Computed values

Formula	Symmetry	System	Functional	Remark	Result	experiment
MgSiO3	R32	-	MACE-MPA-0 (machine-learned potential)	-	single-crystal elastic constant C44 117.6 GPa; VRH Poisson's ratio 0.260; isotropic aggregate V_P 9.836 km/s; transverse wave speed c_T in a polycrystalline solid 5.599 km/s; Debye characteristic temperature from elastic data 893.2 K	MgSiO3 (Pbca): Debye temperature = 732 K (single crystal, from elastic constants, mean sound speed from measured single-crystal elastic constants); MgSiO3 (orthorhombic): Poisson's ratio = 0.216 (single crystal, 298 K, Hill average from single-crystal elastic constants, Brillouin scattering); MgSiO3 (perovskite, Pnma): longitudinal speed of sound = 11.1 km/s (298 K), transverse speed of sound = 6.69 km/s (298 K)
TiSeTe	-	sheet, on the lattice of ZrSeTe	PBE	-	electron affinity χ 4.95 eV	-
TiSiC2	P63mc	+1% isotropic strain within the (0001) plane	PBE	-	ε_⊥ (normal to the (0001) plane) -0.928 %	-
Ni4Co2PdMn	Pmm2	-	PET-OMat-S (machine-learned potential)	-	G_H 80.01 GPa; polycrystalline Young's modulus (Hill) 206.5 GPa; VRH Poisson's ratio 0.290; isotropic aggregate V_P 5.431 km/s; transverse wave speed c_T in a polycrystalline solid 2.951 km/s; Debye characteristic temperature from elastic data 432.9 K	-
MoNbS4	P-6m2	-	LDA	-	enthalpy of formation -1.16 eV atom⁻¹	-
SnMn3	P63/mmc	-	PBEsol	-	a-axis length 5.367 Å; unit-cell parameter c 4.248 Å; ρ 8.884 g/cc; average nearest-neighbor distance 2.494 Å; shortest Mn–neighbor distance in the first coordination shell 2.430 Å; longest Mn bond length in the first coordination shell 2.937 Å	-
ZnMg3O4	Pm-3m	shear strain of +3.6% between the [001] and [110] directions	PBE	-	low-frequency dielectric constant 13.9	-
InScSi2O7	C2	-	PBEsol	-	directional harmonic mean hole mass ⟨1/m_h*⟩⁻¹ 2.394 m_0	-
Ge2SeTe	P3m1	uniaxially strained by -0.75% along [11-20]	PBEsol	-	volume 23.8 Å³/atom	-
Hf3N4	Fd-3m	-	PET-MAD-S 1.6+D3(BJ) (machine-learned potential)	-	volume 13.0 Å³/atom	Hf3N4 (I-43d): volume = 10.75 Å³/atom (diffraction)
rock salt InN	Fm-3m	(001) plane strained biaxially by +1.5%, remaining dimensions unchanged	RPBE	-	lowest q = 0 optical phonon frequency ν_opt (minus sign if imaginary) 181.1 cm-1	-
FeNa2O4	Cmcm	-2.4% isotropic strain within the (001) plane	PBE	without LO-TO splitting	highest Γ-point phonon frequency 884 cm-1	-